Compound, Space group, System, experiment, Functional, Remark, Result
NbTaLiNaS6, R3, -, -, LDA, doubtful: it includes the strain energy of another functional's geometry, energy relative to the composition-weighted average of Li2TaNbS6 and Na2TaNbS6 in their R3 forms 12.90 meV per atom
α-Ti(0001) surface, -, 13.9 Å thin film, Ti (P63/mmc): mean surface energy 1.7 J/m², EAM (force field), -, surface energy σ 1.28 J m⁻²
WN(10-10) surface, P63mc, 7.5 Å thin film, -, PBEsol, -, "near-Fermi-level density of states (DOS, window half-width ≈ 0.4 eV) 0.577 states/eV per atom"
PtSiSe2TeS, Cm, "ultrathin sheet, 2-layer slab", -, PBE+D3(BJ), -, cleavage energy E_cl 0.52 J m⁻²
InAlCoMn, Imma, -, -, revPBE, doubtful: it includes the strain energy of another functional's geometry, formation energy from the elements 0.04 eV/atom
Sn2ZrPbO8, Cmm2, -, -, PBE, -, hole conductivity effective mass (directional harmonic mean) 1.705 mₑ
ordered In0.5Ga0.5N, I-42d, -, "In0.5Ga0.5N (alloy, wurtzite, P63mc): band gap 1.75 eV (film, 295 K, optical absorption)", PBE0@PBE, -, calculated E_g^dir 1.860 eV
Zr2TiN3, I4/mmm, -, -, LAK, -, "near-Fermi-level density of states (DOS, window half-width ≈ 0.4 eV) 0.384 states/eV per atom"
ordered Mg0.5Cd0.5S, P4/mmm, -, -, PBE, doubtful: the gap is so narrow that the bands may be inverted, hole conductivity effective mass (directional harmonic mean) 0.398 mₑ
YLa5O9, Cm, "neutral V_{La} defect (site 1 of 5), 45-atom host supercell", -, PBE, -, total spin moment per cell 2.998 μ_B; largest on-site spin moment 0.461 μ_B
ordered InSe0.75S0.25, Cm, "ultrathin sheet, 2-layer slab", -, HSE06@PBE, doubtful, electron affinity (EA) 4.23 eV
Mg2CdZn3O6, C2, -, -, PBE, -, mean atomic volume 12.9 Å³/atom
In3P2As, I-4m2, -, -, PET-OMat-S (machine-learned potential), -, formation energy from the elements -0.23 eV/atom
ordered RuCl1.5Br1.5, Amm2, "Fe_{Ru} defect, on 1 of 8 sublattice sites", -, HSEsol, -, total spin moment per cell 4 μ_B; largest on-site spin moment 4.008 μ_B
ordered MgS0.5Se0.5(11-20) surface, R-3m, 9.4 Å thin film, -, PBEsol, -, electron affinity (EA) 3.81 eV
Mg3Cd3S4Se2, P3m1, -, -, SevenNet-0 (machine-learned potential), -, incompressibility 49 GPa
ordered Ta0.25Nb0.75P, Cm, -, -, SevenNet-l3i5 (machine-learned potential), -, mean atomic volume 16.1 Å³/atom
ordered Ge2.5Si0.5N4, R-3m, "neutral V_{N} defect (next to 3 Ge and 1 Si), vs. pure elements, 28 atoms/cell", -, PET-MAD-S 1.6 (machine-learned potential), -, defect formation energy 2.30 eV
rutile SnO2, P42/mnm, "neutral V_{O} defect, 24-atom host supercell", -, PBE, -, average outward displacement of the defect's nearest neighbors -0.043 Å; maximum atomic displacement in the host lattice 0.076 Å
GaInPAs(11-20) surface, R3m, 8.3 Å thin film, -, LDA, -, electron affinity (EA) 4.10 eV
Ti2HfN3, P-3m1, "neutral V_{N} defect (next to 6 Ti), vs. pure elements, 24 atoms/cell", -, PET-OMat-S (machine-learned potential), -, defect formation energy 2.84 eV
ZnMn(110) surface, Pm-3m, 10.4 Å thin film, -, MACE-MPA-0 (machine-learned potential), -, surface energy σ 1.42 J m⁻²
SnCdTe3, R3m, -, -, MACE-MPA-0 (machine-learned potential), -, wavenumber of the lowest-lying optical phonon at the Brillouin zone centre (negative if imaginary) -25.91 cm⁻¹
ZrHf2C3(10-10) surface, P-3m1, 5.7 Å thin film, -, PET-OMat-S (machine-learned potential), -, surface energy σ 3.48 J m⁻²
ThIrGa, P31m, -, -, r²SCAN+D3(BJ), -, "near-Fermi-level density of states (DOS, window half-width ≈ 0.4 eV) 0.579 states/eV per atom"
ordered Mg0.6Zn0.4O, R-3m, "neutral V_{Zn} defect, vs. pure elements, 40 atoms/cell", -, PBE, doubtful: it includes the strain energy of another functional's geometry, defect formation energy 5.79 eV
cubic La2O3, -, "Zr_{La} defect (site 2 of 2), on 1 of 16 sublattice sites", -, PBEsol, doubtful: it includes the strain energy of another functional's geometry, energy of substitution 1.20 eV
ZrTiSrBaO6, Pmmm, -, -, PBEsol, -, formation energy from the elements -3.30 eV/atom
Sn2CGe(11-20) surface, R3m, 5.8 Å thin film, -, PBEsol, -, average nearest-neighbor distance 2.188 Å; distance between the top and bottom atomic planes of the slab 5.034 Å; minimum interatomic distance 1.433 Å
BiSbTe3, R3m, "ultrathin sheet, 2-layer slab", -, vdW-DF-cx, doubtful, electron affinity (EA) 4.45 eV
InTaS2(11-20) surface, P-6m2, 6.7 Å thin film, -, PBE, -, WF 4.24 eV
hexagonal Na3Sb, P63/mmc, "neutral O interstitial, 24-atom cell", "Na3Sb (hexagonal, Na3As type, P63/mmc): band gap 1.1 eV (n-type)", PBE, -, calculated widest gap in the density of states around E_F 0.407 eV; calculated energy separation between the highest filled and lowest empty states 0.407 eV